DFT results

Compound  Symmetry  Functional  K0 [GPa]  measured
tetragonal SrAl2Te4  P4/nbm  r2SCAN+rVV10  29  -
cubic Sc11Ir4  Fm-3m  r²SCAN  107  -
rhombohedral Ta2CoAl3  R-3m  r²SCAN  180  -
triclinic FeSi4P4  P1  r²SCAN  120  -
monoclinic Ag4HgGe2S7  Cc  r2SCAN+rVV10  54  -
tetragonal Np2Ni3P4  P-4m2  r²SCAN  136  -
TaSe4  P4/mcc  r²SCAN  55  -
LaCuI  C2/m  r2SCAN+rVV10  28  -
monoclinic TiV5C4  C2/m  r²SCAN  232  -
orthorhombic HgZn2S3  Imm2  r2SCAN+rVV10  74  -
orthorhombic WMoO6  Amm2  r²SCAN  130  -
Ba3Lu2O6  I4/mmm  r²SCAN  97  -
half-Heusler LiInGe  -  r2SCAN+rVV10  52  -
orthorhombic (NF4)(BF4)  Pbcm  r2SCAN+rVV10  20  -
rutile GeO2  P42/mnm  LDA  252  bulk modulus = 259 GPa (single crystal, ultrasonics)
MnP-type IrSi  Pnma  r2SCAN+rVV10  237  -